Simulation summary

Within DD-r2SCANH, TaNd3O7 [Cmcm] (remark: 4f levels left out) is found to have a computed energy band gap of 5.81 eV.
Ru(Cu) in AlInCu2Te4 [I-4] was studied in r2SCAN+rVV10, against HSE06's band edges, where its E_C − E_D equals 1.16 eV, its acceptor level position above E_v equals 1.49 eV, its depth of the deepest CTL from the closest band edge equals 0.39 eV, its defect PL peak position equals 1.03 eV and its classical capture barrier height in the configuration coordinate diagram equals 2.10 eV.
MoTa2O6 [P-31m] was studied in r2SCAN+U, where its volumetric mass density equals 8.58 g/cm3 and its decomposition energy (negative if stable) equals 143 meV per atom.
SnZnDy [P63/mmc] was studied in r2SCAN+rVV10, where its formation energy per atom equals -0.71 eV/atom.
Within r2SCAN, Co2Si [Amm2] is found to have a bulk modulus K of 224 GPa.
Within r2SCAN, the (100) facet of Ba2ZnP2O8 [P21/c] is found to have a surface energy σ of 0.40 J m⁻².
Zr2ScSi2 [P4/mbm] was studied in r2SCAN+rVV10, where its bulk modulus K equals 128 GPa.
In2GeSe [I-42d] was studied in DD-RSH-CAM with spin-orbit coupling, where its computed energy band gap equals 0.45 eV.
Within r2SCAN, ilmenite SnMgO3 is found to have a computed energy band gap of 3.52 eV. In experiments on SnMgO3 (phase not stated), the optical gap is 3.38 eV (film, direct allowed, spray-deposited from 1:1 Mg:Sn solution, annealed at 500 C, Tauc plot).
Within r2SCAN+rVV10, La8Ge3Te4S [R-3m] is found to have a cell volume per atom of 31.7 A^3/atom.
Ag2VO6As [P-1] was studied in the study of doping limits (r2SCAN, against HSE06's band edges), where its depth of the n-type pinning level below the bottom of the conduction band equals 0.87 eV and its p-type Fermi-level pinning energy above the valence-band maximum equals 1.17 eV.
The (21-31) facet of Ga12Pt7Y2 [P-6] was studied in RPBE, where its ΔE_C (RPBE) equals 2.879 eV, its CH3 adsorption energy (RPBE) equals 0.54 eV and its C adsorption energy minus CH3 adsorption energy (RPBE) equals 2.34 eV.
Sn2NiSr [Cmcm] was studied in r2SCAN+rVV10, where its modulus of rigidity (G) equals 34 GPa and its E-modulus equals 87 GPa.
ZnCdTe2 [I-42d] was studied in r2SCANh, where its cell volume per atom equals 31.6 A^3/atom.
Within r2SCAN, the (110) facet of IrV6Si [F4132] is found to have a surface energy σ of 3.20 J m⁻².
Zn3CdTe4 [P-43m] was studied in r2SCAN+rVV10, where its modulus of rigidity (G) equals 21 GPa and its E-modulus equals 55 GPa.
Within r2SCAN, Mo2Mg3O9 [P21/m] is found to have a self-trapping energy for holes of 1.00 eV and a self-trapped hole level depth of 2.21 eV.
MgB7 [Imma] was studied in r2SCAN, where its r2SCAN electronic dielectric constant equals 8.61.
IrFeSrO6 [P312] was studied in r2SCAN, where its formation energy per atom equals -1.58 eV/atom.
Within r2SCAN, a neutral N vacancy in ThNiBN [P4/nmm] is found to have a net magnetic moment of the vacancy supercell relative to the pristine supercell of 0.07 Bohr magnetons.
Within r2SCAN, the (521) facet of Ni4Nb5P4 [I4/m] (spin-unpolarized) is found to have a work function Φ of 4.24 eV.
Within r2SCAN+rVV10, TiAg2Cs2Te4 [C222] is found to have a modulus of rigidity (G) of 12 GPa and an E-modulus of 32 GPa.
CeBa6O8 [Fm-3m] was studied in the study of doping limits (r2SCAN+rVV10, against HSE06's band edges), where its depth of the n-type pinning level below the bottom of the conduction band equals -0.01 eV.
Within r2SCAN, V6O13 [C2/m] is found to have an elongation of the Wulff polyhedron of 1.16, an equilibrium crystal shape (ECS) flatness of 1.88, a relative area of the most exposed facet family in the Wulff construction of 50 %, an area-averaged γ of the equilibrium crystal shape (ECS) of 0.63 J m⁻², an E_f of a 5 nm nanoparticle of -2.523 eV/atom and a Wulff shape sphericity Ψ of 0.79.
Within r2SCAN, the (10-1) facet of Al4Nb11 [P2/m] is found to have a r2SCAN energy change on adsorption of H2 without dissociation of -0.50 eV.
The (10-1) facet of Sn3AuCa3 [C2/m] was studied in r2SCAN, where its surface energy σ equals 0.66 J m⁻².
Zr7PbO16 [P1] was studied in r2SCAN, where its formation energy per atom equals -3.37 eV/atom.
Within r2SCAN, MgZnSn2O6 [R3] is found to have a net magnetization of 0.00 Bohr magnetons per atom.
Within r2SCAN, Be12Ti [I4/mmm] is found to have a formation energy per atom of -0.16 eV/atom.
Within r2SCAN, SmCuW2O8 [P-1] is found to have a cell volume per atom of 13.0 A^3/atom. In experiments on SmCuW2O8 (P-1), the volume is 12.82 Å³/atom (diffraction).
The (321) facet of Bi4Ni3Nd3 [I-43d] (spin-unpolarized) was studied in r2SCAN, where its surface energy σ equals 0.96 J m⁻².
Within r2SCAN, Rb2NiF4 [I4/mmm] is found to have a volumetric mass density of 4.43 g/cm3, a decomposition energy (negative if stable) of -13 meV per atom and a cohesive energy per atom of 4.08 eV/atom.